HSE06 run on HfAuCuAl (space group F-43m) finished: formation energy = -0.42 eV per atom
PBEsol run on ScAu4Sn (space group P6/mmm), same cell size and shape as YAu4Sn finished: DOS within ~0.2 eV of EF = 0.452 states/eV per atom
r2SCAN+D3(BJ)-ATM run on CsRb4I2Cl3 (space group Immm) finished: formation energy = -2.11 eV per atom
HSE06+BSE run on cubic diamond (C), under biaxial strain of -2.4% in the (110) plane finished: index of refraction at 589 nm (excitons included) = 2.492 [expt.: unstrained C (diamond, Fd-3m): refractive index = 2.42 (average index)]
r2SCAN+D3(BJ) run on chalcopyrite MgSiP2 (space group I-42d), +2% uniaxial strain along [110], other dimensions held finished: orientationally averaged electronic relative permittivity εr,∞ = 7.745, zero-frequency electronic refractive index (directional average) = 2.783 [expt.: unstrained MgSiP2 (I-42d): electronic permittivity = 7.622 (single crystal, along c, ellipsometry)]
r2SCAN+SOC run on NbWAl (space group Imma) finished: calculated band-gap energy = 0.00 eV
MACE-MPA-0 (machine-learned potential) run on BeCu2SnTe4 (space group I-4), under uniaxial strain of -0.8% in the [100] direction (remark: without LO-TO splitting) finished: top zone-centre optical mode = 438 1/cm
PBEsol+U+D3(BJ)-ATM run on zinc-blende ZnS (space group F-43m), +2% uniaxial deformation along [001], cell otherwise fixed (remark: without LO-TO splitting) finished: top zone-centre optical mode = 287 1/cm [expt.: unstrained ZnS (F-43m): highest zone-centre phonon = 277 cm⁻¹ (Raman scattering at room temperature)]